DFT results

Formula & Symmetry & Case & measured & Theory & Volume [Å3/atom] \\
\hline
Co3Pt5 & Cmmm & - & - & r2SCAN & 14 \\
Dy2RuGe2 & C2/m & - & - & r2SCAN & 20 \\
Ga24WB7N32 & P1 & - & - & r2SCAN & 10 \\
Ce2MgCu2 & P4/mbm & - & - & r2SCAN & 23 \\
Sr2ScSbO6 & P21/c & - & - & HSE06 & 13 \\
CdGa4Bi4S & R3m & - & - & r2SCAN+rVV10 & 30 \\
ordered In0.75Ga0.25Sb & P-43m & - & - & HSE06+D3 & 32 \\
Ca32Ti7SnN32 & P1 & - & - & r2SCANh & 16 \\
Nb40BC28 & C2 & spin polarisation off & - & r2SCAN & 13 \\
BaAgTl3 & I4mm & - & - & r2SCAN & 30 \\
LiIn(CO3)2 & R-3 & - & - & r2SCAN & 10 \\
YPd2Si & Pnma & - & - & r2SCAN & 18 \\
Zn2TiON2 & Cmc2_1 & - & - & r2SCAN & 12 \\
Mg2Cr3SbS8 & R-3m & - & - & r2SCAN & 20 \\
Mo4N3 & Imm2 & - & - & r2SCAN & 11 \\
LiLa2Se3 & P-3m1 & - & - & r2SCAN+rVV10 & 26 \\
Hf2Pb & I4/mcm & - & - & r2SCAN & 23 \\
potassium cadmium trichloride (KCdCl3) & Pnma & - & - & r2SCAN & 26 \\
ordered Hf0.25Ti0.75Ru & R-3m & - & - & r2SCAN & 15 \\
K2CrO4 & Pnma & no spin & K2CrO4 (Pnma): volume 16.84 Å³/atom (diffraction) & r2SCAN & 17 \\
MoCr7 & R-3m & spin polarisation off & - & r2SCAN & 12 \\
RbInTe & Cmcm & - & - & HSE06+D3 & 37 \\
AcBiTe & I4/mmm & - & - & r2SCAN+rVV10 & 35 \\
NaLa16Cu15Sb32 & I-42m & - & - & r2SCAN & 25 \\
CuNi2Te4 & Fd-3m & - & - & r2SCAN & 23 \\
GeVO(PO4) & Pna2_1 & - & - & HSE06 & 12 \\
ZnTiNb2O8 & C2/c & - & - & r2SCAN & 11 \\
LuPdGa2 & Cmcm & - & - & r2SCAN & 18 \\
RbNiAsO4 & R-3 & - & - & r2SCAN+U & 15 \\
LaPtGa2 & Cmcm & - & - & r2SCAN & 21 \\
RbCuZrTe3 & Cmcm & - & - & r2SCANh & 31 \\
CsPd4Bi12 & Im-3 & - & - & r2SCAN+rVV10 & 29 \\